DFT results

Task: estimate the PBE result for InLi$_{3}$ (Fm$\bar{3}$m) (under uniaxial strain of +3% in the [110] direction).
Answer: density of states within about 0.2 eV of the Fermi energy 0.406 states/eV per atom, ⟨v$_{F}$⟩ 8.354 10⁵ m/s, E(ε) − E(0) 1.698 meV atom⁻¹ and longitudinal stress in uniaxial tension (+) or compression (−) 1.153 GPa

Task: estimate the PBEsol result for ilmenite CdO$_{3}$Ti (R$\bar{3}$) (biaxially strained by +1% in the (0001) plane).
Answer: strain along the (0001) plane normal -1.011 %

Q: What does PBEsol+D3(BJ) give for BiCs$_{2}$CuF$_{6}$ (Fm$\bar{3}$m)?
A: The mean atomic volume is 17.6 Å3/atom.

Q: What does PBE give for MgHgZn2S4 (P3m1) (-2.4% biaxial strain in the (0001) plane)?
A: The calculated E$_{g}$^dir is 0.877 eV.

Q: What does MACE-MPA-0 (machine-learned potential) give for Al$_{7}$NiPt$_{2}$Ru$_{4}$ (P4mm) (under uniaxial strain of -1.6% in the [110] direction)?
A: The E(ε) − E(0) is 2.823 meV atom⁻¹ and the longitudinal stress in uniaxial tension (+) or compression (−) is -4.151 GPa.

Q: What does PBE give for PtNiGeSi (Pm) (at 10 GPa)?
A: The unit cell dimension a is 5.375 Å, the length of lattice vector b is 3.494 Å, the lattice constant c is 5.860 Å, the density ρ is 10.70 g/cm³, the mean nearest-neighbor separation is 2.346 Å and the shortest Ge–neighbor distance in the first coordination shell is 2.310 Å.

Q: What does PBE give for WC-type NNb (lattice fixed to that of WN) (remark: without LO-TO splitting)?
A: The highest phonon wavenumber at q = 0 (without LO–TO splitting) is 561 cm-1.

Task: estimate the GFN1-xTB (tight binding) result for Co$_{2}$Si (P6$_{3}$/mmc) (at 8 GPa).
Answer: mean atomic volume 10.6 Å3/atom
Experimentally, Co2Si (Pnma) at ambient pressure has a volume of 10.89 Å³/atom (diffraction).

Task: estimate the SevenNet-0 (machine-learned potential) result for GeSc$_{2}$SeTe$_{3}$ (Imm2).
Answer: minimum optical phonon frequency ω$_{min}$ at the Γ point (imaginary modes negative) -48.99 cm-1

Task: estimate the LDA result for Pb2MgMoO6 (I4/m) (-3% biaxial strain in the (001) plane, other dimensions held).
Answer: E(ε) − E(0) 24.38 meV atom⁻¹ and mean biaxial stress (tension positive) -11.60 GPa

Task: estimate the SCAN result for rutile O$_{2}$W (P4$_{2}$/mnm).
Answer: density of states within about 0.2 eV of the Fermi energy 0.268 states/eV per atom

Q: What does PET-OMAD-S (machine-learned potential) give for MnP-type PdSi (Pnma)?
A: The ΔH$_{f}$ is -0.63 eV/atom.
Experiment gives PdSi (Pnma) a formation enthalpy of -57.8 kJ/mol.

Q: What does rev-vdW-DF2 give for Al$_{3}$B$_{5}$N$_{8}$ (Pmm2)?
A: The unit cell dimension a is 2.704 Å, the length of lattice vector b is 6.264 Å, the lattice constant c is 9.694 Å, the density ρ is 2.498 g/cm³ and the mean nearest-neighbor separation is 1.525 Å.

Q: What does MACE-MPA-0+D3(BJ) (machine-learned potential) give for NaCl-type HLi (biaxially strained by -3% in the (111) plane)?
A: The E(ε) − E(0) is 7.212 meV atom⁻¹ and the mean biaxial stress (tension positive) is -5.423 GPa.

Task: estimate the r2SCAN result for MnZn (Pm$\bar{3}$m) (remark: not the ground state; doubtful).
Answer: mean atomic volume 14.3 Å3/atom
In experiments on MnZn (Pm-3m), the volume is 14.47 Å³/atom (diffraction).

Q: What does LDA give for NaGa4 (I4/mmm)?
A: The density of states within about 0.2 eV of the Fermi energy is 0.207 states/eV per atom.

Task: estimate the AM05 result for C$_{2}$Cs$_{2}$Pt (P$\bar{3}$m1).
Answer: calculated E$_{g}$^dir 1.223 eV

Q: What does PBE give for AuFeNiPt (Pmmm) (at 2 GPa)?
A: The total magnetic moment per atom is 0.00 μB per atom.

Q: What does PBEsol give for BaPd2Sb2 (P4/mmm)?
A: The mean atomic volume is 24.7 Å3/atom.

Task: estimate the PBE result for O$_{6}$PbY$_{2}$Zr (R32).
Answer: harmonic mean of the directional hole effective masses 2.514 m₀

Q: What does PBE give for CuGd$_{2}$O$_{4}$ (I4/mmm) (under uniaxial strain of -1.5% in the [001] direction) (remark: doubtful)?
A: The density of states within about 0.2 eV of the Fermi energy is 0.113 states/eV per atom and the electron spin polarization in an energy window around E$_{F}$ is 8.69 %.

Task: estimate the WC+U result for GdKO$_{2}$ (R$\bar{3}$m).
Answer: total magnetic moment per atom 1.75 μB per atom

Q: What does LDA give for B$_{2}$Ir$_{3}$Nd (P6/mmm) (under uniaxial strain of +2.4% in the [11$\bar{2}$0] direction)?
A: The total magnetic moment per atom is 0.55 μB per atom.

Q: What does PBEsol give for AlAsGaP (Pm)?
A: The unit cell dimension a is 5.561 Å, the length of lattice vector b is 3.933 Å, the lattice constant c is 7.865 Å, the density ρ is 3.911 g/cm³, the mean nearest-neighbor separation is 2.392 Å and the ∠(a, c) of the conventional cell is 90.01 deg.